{"compound": "Sc2CoIn8", "space_group": "P4/mmm, No. 123", "method": "SG4", "volume [Å³ per atom]": 21.1}
{"compound": "Ti2InAl", "space_group": "P4/mmm, No. 123", "system": "biaxially strained by +1.6% in the (100) plane", "method": "MACE-MPA-0 (machine-learned potential)", "volume [Å³ per atom]": 17.9}
{"compound": "LiNbO3-type TiMnO3", "system": "P = 7.5 GPa", "lab value": "TiMnO3 (R-3) at ambient pressure: volume = 10.89 Å³/atom (diffraction)", "method": "rigid-ion Morse (force field)", "volume [Å³ per atom]": 10.3}
{"compound": "Mg4ZnHgAs4", "space_group": "P3m1", "system": "-4.5% uniaxial strain along [0001]", "method": "PET-MAD-S 1.6+D3(BJ) (machine-learned potential)", "volume [Å³ per atom]": 20.0}
{"compound": "ScGe3", "space_group": "Cmcm", "method": "MACE-MPA-0 (machine-learned potential)", "volume [Å³ per atom]": 18.8}
{"compound": "Pb7SiC4", "space_group": "P3m1, No. 156", "system": "P = 8 GPa", "method": "rVV10", "volume [Å³ per atom]": 21.9}
{"compound": "Rb2AgYF6", "space_group": "Fm-3m, No. 225", "method": "SCAN+rVV10", "volume [Å³ per atom]": 18.4}
{"compound": "InGaSb2", "space_group": "P3m1, No. 156", "method": "HSE12s", "volume [Å³ per atom]": 31.7}
{"compound": "Sc2P2Se3Te3", "space_group": "Pm, No. 6", "system": "P = 4 GPa", "method": "r²SCAN", "volume [Å³ per atom]": 23.4}
{"compound": "Rh4NiCu5", "space_group": "P3m1, No. 156", "system": "biaxially strained by +0.5% in the (0001) plane", "method": "PET-OMat-S (machine-learned potential)", "volume [Å³ per atom]": 12.9}
{"compound": "HgIn4As4S", "space_group": "R3m, No. 160", "method": "GGA-PBEsol", "volume [Å³ per atom]": 27.8}
{"compound": "Co2Fe5Ni5", "space_group": "C2/m, No. 12", "method": "GGA-PBEsol", "volume [Å³ per atom]": 10.8}
{"compound": "KMnVF6", "space_group": "P312, No. 149", "system": "biaxially strained by -1% in the (0001) plane", "method": "GGA-PBEsol", "volume [Å³ per atom]": 15.8}
{"compound": "ZrCr6Ge6", "space_group": "P6/mmm", "method": "PET-OMat-S (machine-learned potential)", "volume [Å³ per atom]": 14.1}
{"compound": "C4H3OsO4P", "space_group": "Cc", "method": "r²SCAN+D3(BJ)", "volume [Å³ per atom]": 14.2}
{"compound": "Ti3MnPd4", "space_group": "P4/mmm", "system": "-1.6% biaxial strain in the (001) plane", "method": "SG4", "volume [Å³ per atom]": 14.3}